DFT results

[HSE06 hybrid DFT] Hg3SbI3 [Pm]: ΔH_f = -0.4 eV/atom
[DFT (PBEsol)] IrAg3 [Cmmm], on the lattice of IrRh3: average DOS within approximately ±0.2 eV of the Fermi level = 0.570 states/eV per atom, average Fermi velocity = 5.040 10⁵ m/s, ħω_p (directional average) = 6.581 eV, (ρλ)_avg over directions = 7.881 10⁻¹⁶ Ω m²
[r2SCAN meta-GGA] Au3Zn [P4/mmm]: ab-plane electron-phonon resistivity at 300 K = 6.324 μΩ·cm, phonon resistivity ρ_ph parallel to c at T = 300 K = 7.502 μΩ·cm, λ = 0.406, electron mean free path at 300 K = 14.22 nm
[vdW-DF2] Ta-Mo compound Ta₅Mo [P4/mmm, no. 123]: average DOS within approximately ±0.2 eV of the Fermi level = 1.285 states/eV per atom
[HSE06 hybrid DFT] Mg1 S1 Se1 Zn1 [P1, no. 1], ε_biax = +1.2% in the (001) plane: calculated electronic band gap = 2.9 eV
[r2SCAN meta-GGA] L12 ZnPt₃ (remark: doubtful): mass per unit volume = 18.28 g cm⁻³
[r2SCAN meta-GGA] manganese tantalum oxide MnTa₂O₆ [C2/m, no. 12]: mass per unit volume = 7.478 g cm⁻³, nearest-neighbor distance averaged over all atoms = 1.891 Å, unit-cell parameter a = 9.883 Å, lattice parameter b = 3.774 Å, c lattice constant = 6.768 Å, lattice angle β of the conventional cell = 115.6 ° [experiment: MnTa2O6 (columbite, Pbcn): density 8.02 g/cm³ (X-ray density)]
[DFT-LDA] gold copper fluoride AuCuF₆ [R-3, no. 148], [0001]–[11-20] shear strain: +4.5% (remark: doubtful: it relaxed to a cell whose proportions differ from the given one's by over 8%; without LO-TO splitting): top zone-centre optical mode = 554 1/cm
[HSE06 hybrid DFT] Cl4 Rb1 S1 Ta1 [C2, no. 5], (010) plane strained biaxially by +2%, remaining dimensions unchanged: calculated electronic band gap = 3.5 eV
[DFT (PBEsol)] lead zinc selenide PbZn₃Se₄ [P-43m, no. 215] (remark: doubtful: the gap is so narrow that the bands may be crossed or inverted): calculated minimum direct band gap = 1.441 eV
[r2SCAN+D3(BJ)] Br1 I2 La1 [Cmcm, no. 63], ε_biax = +3% in the (010) plane: V/N = 39 A^3/atom
[HSE06 hybrid DFT] titanium selenide TiSe₂ [P4₂/mnm, no. 136]: V/N = 23 A^3/atom [experiment: TiSe2 (P-3m1): volume 21.60 Å³/atom (diffraction)]
[DFT (PBEsol)] As2 C1 N1 Ti4 [P-3m1, no. 164], with the lattice vectors of Ti₄CSb₂N: average DOS within approximately ±0.2 eV of the Fermi level = 0.595 states/eV per atom
[r2SCAN meta-GGA] Ge1 Mo1 Si3 V1 [Cm, no. 8]: mean Si–neighbor distance (10 nearest neighbors) = 2.616 Å, mean Ge–neighbor distance (10 nearest neighbors) = 2.630 Å
[MGGAC] manganese zinc sulfide MnZnS₂ [P-4m2, no. 115], with the lattice vectors of MnZnSe₂: maximum local spin moment = 4.326 μ_B
[HSE06 hybrid DFT] Sc2MoGa5 [I4mm]: average DOS within approximately ±0.2 eV of the Fermi level = 0.343 states/eV per atom
[HSE06 hybrid DFT] Sc2InGa2N5 [I4mm]: ΔH_f = -0.7 eV/atom
[HSE06 hybrid DFT] Sc-Ir-Zn compound Sc₂Ir₃Zn [P-3m1, no. 164]: bulk modulus B_0 = 191 GPa
[DFT-LDA] InAl3P2As2 [R3m]: calculated minimum direct band gap = 1.453 eV
[HSE06 hybrid DFT] O6 Pb1 S1 Sr1 [P312, no. 149]: calculated electronic band gap = 3.1 eV
[r2SCAN meta-GGA] Pd-Au-Ag-Cu compound PdAuAgCu [P4mm, no. 99]: ΔH_f = -0.1 eV/atom
[MACE-MPA-0 (machine-learned potential)] NbMo3 [Fm-3m]: isotropic aggregate V_P = 6.692 km s⁻¹, speed of sound (shear waves, polycrystal) = 3.241 km s⁻¹, elastic-constant Debye temperature T_D = 427.8 K
[HSE06 hybrid DFT] lithium magnesium tin sulfide Li₂MgSnS₄ [P2/m, no. 10]: V/N = 18 A^3/atom
[rev-vdW-DF2] rhombohedral graphite (C) [R-3m]: V/N = 9 A^3/atom [experiment: volume 8.74 Å³/atom (diffraction)]
[HSE06 hybrid DFT] As6 B7 N1 [R3, no. 146]: calculated electronic band gap = 2.3 eV
[SG4] scandium hafnium nitride ScHfN₂ [R-3m, no. 166]: resistivity–mean free path product in the basal plane = 10.39 10⁻¹⁶ Ω m², ρλ along the c-axis = 9.977 10⁻¹⁶ Ω m²
[DFT (PBEsol)] Mo-Nb-W compound Mo₈NbW [P-1, no. 2]: average DOS within approximately ±0.2 eV of the Fermi level = 0.541 states/eV per atom, G_VRH = 123.5 GPa, isotropic Young's modulus in the Voigt–Reuss–Hill (VRH) scheme = 322.4 GPa, Poisson's ratio (Voigt–Reuss–Hill average) = 0.305, isotropic aggregate V_P = 6.282 km s⁻¹, speed of sound (shear waves, polycrystal) = 3.329 km s⁻¹
[r2SCAN meta-GGA] Mg-Pt-Pd compound MgPtPd₂ [P4/mmm, no. 123], ε_biax = -2% in the (001) plane: softest optical mode frequency at q = 0 (negative if unstable) = 125.6 1/cm
[DFT (PBEsol)] barium silver antimonide BaAg₂Sb₄ [Fddd, no. 70] (remark: without LO-TO splitting): top zone-centre optical mode = 183 1/cm
[DFT (PBEsol)] Au-Cu compound AuCu₂ [Immm, no. 71]: speed of sound (shear waves, polycrystal) = 1.826 km s⁻¹, elastic-constant Debye temperature T_D = 258.8 K
[r2SCAN+D3(BJ)-ATM] magnesium cadmium oxide Mg₂Cd₃O₅ [Imm2, no. 44] (remark: doubtful: it includes the strain energy of another functional's geometry): ΔH_f = -1.8 eV/atom
[DFT-LDA] LaY2NC2 [P-3m1], -1% biaxial strain in the (0001) plane: calculated electronic band gap = 0.0 eV